Simulation summary

* frankdicksonite (barium difluoride), uniaxial strain ∥ [111]: -0.8%: DFT (PBE) lattice constant a 6.233 angstrom, calculated density 4.810 g cm⁻³, average Poisson strain 0.253 %; vs experimental value: unstrained BaF2 (Fm-3m): density 4.88 g/cm³ (single crystal); unstrained BaF2 (fluorite type, Fm-3m): a = 6.2 Å
* B$_5$N$_3$P$_2$ in R3m: DFT (PBEsol) near-Fermi-level density of states (DOS, window half-width ≈ 0.2 eV) 0.060 states/eV per atom
* CPbSiTe in R3m, external pressure of 3 GPa: r2SCAN+rVV10 ΔV/V -8.893 %
* Cd4SSeTe2 in Pm: r2SCAN meta-GGA computed energy band gap 0.50 eV
* WMoSe4, sheet: DFT (PBEsol) ionization potential (IP) 5.26 eV
* KLaO$_6$Ti$_2$ in P4/mmm: DFT (PBE) atomic volume 12.2 Å³/atom
* Mg$_3$S$_4$Se$_4$Zn$_5$ in Pm, uniaxial strain ∥ [010]: -0.75%: DFT (PBEsol) reciprocal of the direction-averaged inverse hole effective mass 0.391 mₑ, total energy per atom referenced to zero strain 0.273 meV/atom, σ$_{uniaxial}$ (tensile > 0) -0.528 GPa
* HfO$_8$Zr$_3$ in P-4m2, +1.5% isotropic strain within the (001) plane: rSCAN computed direct band gap 4.435 eV
* AsGa$_4$Sb$_3$ in P-43m: r2SCAN meta-GGA atomic volume 27.3 Å³/atom
* In3SbAs2 in P3m1: DFT (PBE) (remark: without LO-TO splitting) maximum zone-center phonon frequency (no LO-TO splitting) 201 1/cm
* CsCl-type RuZr: DFT (PBEsol) near-Fermi-level density of states (DOS, window half-width ≈ 0.2 eV) 0.313 states/eV per atom, average electron speed at the Fermi level 6.887 10⁵ m/s, G$_H$ 84.67 GPa, modulus of elasticity (Hill average) 222.4 GPa, C$_{11}$ 355.4 GPa, C$_{12}$ 120.5 GPa
* GeLi$_8$O$_6$ in R-3, +1.6% isotropic strain within the (0001) plane: PET-OMat-S+D3(BJ) (machine-learned potential) atomic volume 8.0 Å³/atom; vs experimental value: unstrained GeLi8O6 (P63cm): volume 9.37 Å³/atom (diffraction)
* AlN$_2$Sc in P3m1: LDA (VWN) computed direct band gap 3.175 eV
* GeNb in F-43m: r2SCAN meta-GGA atomic volume 24.7 Å³/atom
* F$_3$NaNi in Pm-3m: MACE-MPA-0 (machine-learned potential) bulk modulus 87 GPa
* trigonal GST147, ε$_{biax}$ = +3% in the (0001) plane, all other strains zero: rev-vdW-DF2 mean distance to the closest neighbouring atom 3.075 angstrom, d$_{min}$(Sb–first shell) 3.060 angstrom, d$_{max}$ from Sb to its first coordination shell 3.239 angstrom
* Co$_2$GePd$_2$Si$_3$ in Pm: DFT (PBEsol) ⟨d⟩ from the Pd site to its 10 NNs 2.641 angstrom
* C$_4$Ge$_2$Si$_5$Sn in P3m1: DFT (PBEsol) atomic volume 14.3 Å³/atom
* Mg$_4$O$_7$Zn$_3$ in R3m, -0.5% isotropic strain within the (0001) plane: DFT (PBE) total energy per atom referenced to zero strain 0.593 meV/atom, average in-plane stress (tensile positive) -1.913 GPa
* InLa$_2$O$_6$Ti in P4/mmm: DFT (PBE) (remark: doubtful: it includes the strain energy of another functional's geometry) E$_f$ -2.58 eV per atom
* BiGeInTe$_4$, two-dimensional structure, isotropic in-plane strain of -0.5%: DFT (PBE) total energy per atom referenced to zero strain 0.440 meV/atom, average in-plane stress σ$_{2D}$ (+ tensile, − compressive) -0.516 N/m
* As$_2$OPb$_4$ in I4/mmm: MACE-MPA-0 (machine-learned potential) lowest zone-centre optic mode frequency (negative when imaginary) -150.7 1/cm
* Hf3Co3GeSi2 in P-6: SevenNet-l3i5 (machine-learned potential) E$_f$ -0.78 eV per atom
* magnesium monosulfide (MgS) in P6$_3$mc, -1.5% isotropic strain within the (11-20) plane: DFT (PBEsol) atomic volume 22.3 Å³/atom; vs experimental value: unstrained MgS (Fm-3m): volume 17.61 Å³/atom (diffraction)
* InO$_6$Pb$_2$V in P4/mmm: DFT-LDA atomic volume 12.4 Å³/atom
* AsGaInP in P3m1, external pressure of 4 GPa: DFT (PBEsol) ΔV/V -5.332 %
* Ni$_5$Pt in Pmmm, uniaxial strain ∥ [001]: -3%: SCAN net spin moment 0.72 μ_B/atom
* bismuthinite (Bi2S3) in Pnma: r2SCAN+D3(BJ) d$_{max}$ from S to its first coordination shell 3.037 angstrom
* Ba$_2$Te$_6$TiZr in P-3m1: DFT (PBEsol) computed energy band gap 0.00 eV
* MoW$_3$ in P2/m: DFT (PBEsol) lattice constant a 2.725 angstrom, cell length b 4.456 angstrom, lattice parameter c 5.220 angstrom, calculated density 17.23 g cm⁻³, mean distance to the closest neighbouring atom 2.724 angstrom
* Cd$_2$O$_4$SnZn in Pmm2: DFT-LDA conduction-band effective mass 0.78 mₑ
* O$_6$PbSrTi$_2$ in I-42m, external pressure of 4 GPa: DFT (PBEsol) atomic volume 11.7 Å³/atom